First-principles data

cerium zirconium oxide Ce<sub>3</sub>ZrO<sub>8</sub> (space group P4/mmm) | r²SCAN | mean atomic volume 13 Å3/atom
germanium-IV, -1.5% (110) biaxial strain | PET-OMat-S (machine-learned potential) | mean atomic volume 21 Å3/atom [measured: unstrained Ge (Fd-3m): volume = 22.63 Å³/atom (298 K, diffraction)]
Ga2CO (space group P3m1), at 5 GPa | GGA-PBEsol | mean atomic volume 12 Å3/atom
Pb (space group Fm-3m) | r²SCAN | mean atomic volume 31 Å3/atom [measured: volume = 30.32 Å³/atom (diffraction)]
palladium antimonide (space group F-43m) | GGA-PBEsol | mean atomic volume 26 Å3/atom [measured: PdSb (P63/mmc): volume = 20.10 Å³/atom (diffraction)]
MoWCo<sub>4</sub> intermetallic (space group P-6m2) | GGA-PBEsol | mean atomic volume 12 Å3/atom
cubic diamond (carbon) | PBE+SOC | mean atomic volume 6 Å3/atom [measured: volume = 5.67 Å³/atom (293 K, diffraction)]
HfSSe (space group P-6m2) | PBE+D3(BJ) | mean atomic volume 23 Å3/atom